Simulation summary

1. monoclinic Fe3Pt3PdNi5 (Pm), +1.5% uniaxial strain along [100]: GGA-PBE volume 13.0 Å³ per atom
2. tetragonal ScPb2TaO6 (P4/mmm), started as P4/mmm: SevenNet-l3i5 (machine-learned potential) volume 13.8 Å³ per atom
3. Ti2InC MAX phase: GGA-PBEsol volume 14.7 Å³ per atom
4. W2Se3Te (P3m1), P3m1 order with 6% unlike pairs: PET-OMAD-S+D3(BJ) (machine-learned potential) volume 19.8 Å³ per atom
5. perovskite KZnF3 (Pm-3m): PET-OMAD-S (machine-learned potential) volume 13.3 Å³ per atom [experiment: volume = 13.29 Å³/atom (diffraction)]
6. monoclinic Cd5ZnSe6 (C2/m): MACE-MPA-0 (machine-learned potential) volume 24.0 Å³ per atom
7. tetragonal NaPb (P4/mmm): r²SCAN volume 27.7 Å³ per atom [experiment: NaPb (I41/acd): volume = 31.04 Å³/atom (diffraction)]
8. hexagonal GaAlNP (P-6m2): SevenNet-0 (machine-learned potential) volume 14.8 Å³ per atom